Simulation summary

Ta2PdS6 (C2/m), atomically thin sheet, 2-layer slab / WC / computed band gap 0.00 eV; vs measured: Ta2PdS6 (C2/m): band gap = 0.82 eV (nanostructure, 3 layers)
TiO2 (I-42d) / r2SCAN meta-GGA / computed band gap 3.79 eV; vs measured: TiO2 (phase not stated): band gap = 3.2 eV
In2GaAs3, (11-20) slab, around 11 Å thick, {110} surface in the parent cubic setting / optB86b-vdW / computed band gap 0.58 eV
BN (P-6m2) / rev-vdW-DF2 / computed band gap 4.29 eV; vs measured: optical gap = 6.04 eV (deep-UV cryogenic micro-photoluminescence of the exciton)
YSc4N5 (I4/m) / DFT-LDA / computed band gap 0.00 eV
h-MgO / HSE06 hybrid DFT / computed band gap 4.84 eV; vs measured: MgO (Fm-3m): band gap = 7.8 eV
beta-MgCl2 (P-3m1), atomically thin sheet, 4-layer slab / PBE0@PBE / computed band gap 7.83 eV; vs measured: bulk MgCl2 (R-3m): band gap = 9.2 eV
tetradymite-type Sb2SeTe2, atomically thin sheet, 2-layer slab / HSE06 hybrid DFT / computed band gap 0.60 eV; vs measured: bulk Sb2SeTe2 (R-3m): band gap = 0.34 eV (296 K, optical transmission)
Sc2O3 (R3m) / HSE06 hybrid DFT / computed band gap 4.65 eV; vs measured: Sc2O3 (bixbyite, Ia-3): band gap = 6.3 eV
InAlN2(11-20) surface (P3m1), 5.0 Å thick film / PBE+D4 / computed band gap 0.76 eV; vs measured: Al0.5In0.5N (alloy, wurtzite, P63mc): optical gap = 2.56 eV (film, sputtered on sapphire, degenerate n-type 10^20-10^21 cm-3, Burstein-Moss shifted)
Sb6SSe2Te6 (Cm) / HSE06@PBE / computed band gap 0.45 eV
SrCaTi2O6 (Fm-3m) / HSEsol / computed band gap 3.33 eV
InSe (I4/mcm) / AM05 / computed band gap 0.00 eV; vs measured: InSe (γ, R3m): band gap = 1.25 eV (single crystal, 298 K, PL peak energy, exfoliated multilayer flake about 20 nm thick, photoluminescence)
TiTaGe2 (Amm2) / r2SCAN meta-GGA / computed band gap 0.00 eV
sinoite (Si2N2O), (010) facet, 8.3 Å thick film / HSE06@PBE / computed band gap 4.42 eV
Co2P(001) surface (Pnma), 13.1 Å thick film / DFT (PBE) / computed band gap 0.00 eV
Pb3Ge2Si(11-20) surface (P3m1), 9.0 Å thick film / DFT (PBE) / computed band gap 0.00 eV
SnGeO4 (P2_1/c) / PW91 / computed band gap 1.16 eV
InGa2Se3 (Cm) / r2SCAN+D3(BJ) / computed band gap 1.07 eV
Ba3As2O8 (R-3m) / HSE06@PBE / computed band gap 6.16 eV
Mg4CuAu3Sn4 (P-43m) / DFT (PBE) / computed band gap 0.00 eV
β-GaS (P63/mmc) / PBE+D3(BJ) / computed band gap 1.54 eV; vs measured: band gap = 2.59 eV (beta polytype, hexagonal, 77 K)
NaBa3N (P63/mmc) / DFT (PBEsol) / computed band gap 0.00 eV; vs measured: band gap = 0 eV (metallic, no gap)
Ga2AlN3 (Imm2), (010) surface, 14.2 Å film / HSE06@PBE / computed band gap 3.43 eV; vs measured: Ga2AlN3 (alloy, P63mc): band gap = 4.09 eV (film, photoluminescence peak)